Simulation summary

Q: What does RPA, on RPBE's structures give for the (112) surface of NbRh4Be3 [No. 123]?
A: The CO adsorption energy (RPA) is -1.51 eV.

Task: estimate the DFT-r2SCAN result for Zr16ZnAl3C13S7 [No. 156] (non-spin-polarized).
Answer: density 5.54 g/cm^3, cohesive energy per atom 6.69 eV atom⁻¹ and DOS at EF 0.164 per eV per atom

Q: What does DFT-r2SCAN give for Th5N4H8 [No. 2]?
A: The compression modulus is 112 GPa.

Q: What does DFT-r2SCAN give for V2O5 [No. 12]?
A: The r2SCAN-calculated ε_inf is 5.18.
When V2O5 (Pmmn) is measured, the electronic permittivity is 4.

Q: What does DFT-r2SCAN give for BiNiF6 [No. 2]?
A: The rigidity modulus is 21 GPa and the modulus of elasticity in tension is 44 GPa.

Task: estimate the DFT-r2SCAN result for Y2Ga2Sb [No. 166] (non-spin-polarized).
Answer: volume per atom 24.4 Å³ per atom

Q: What does DFT-r2SCAN give for the (113) surface of Li3Zn4NbSe4S4 [No. 81] (remark: perhaps lowered by a distortion)?
A: The specific surface energy is 0.50 J/m^2.

Q: What does DFT-r2SCAN give for bixbyite La2O3?
A: The density is 5.87 g/cm^3, the formation energy ΔEcp relative to the most competing phases is -446 meV atom⁻¹ and the cohesive energy per atom is 6.96 eV atom⁻¹.
Measurements on it find a density of 5.898 g/cm³ (cubic). Measurements on La2O3 (P-3m1) find a cohesive energy of 7.03 eV per atom (with the zero-point motion left in, extrapolated to 0 K, from enthalpies of formation and atomisation).

Q: What does DFT-r2SCAN give for Ti2Mo3N6 [No. 193]?
A: The rigidity modulus is 151 GPa and the modulus of elasticity in tension is 385 GPa.

Task: estimate the r2SCAN+rVV10 result for the (011) surface of ordered Sr0.5Ca0.5HfO3 [No. 26].
Answer: specific surface energy 1.54 J/m^2

Q: What does r2SCAN+rVV10 give for WN2 [No. 227]?
A: The calculated direct gap Eg^dir is 0.96 eV.

Task: estimate the r2SCAN+rVV10 result for the (001) surface of PtCu2Zn [No. 123].
Answer: specific surface energy 2.09 J/m^2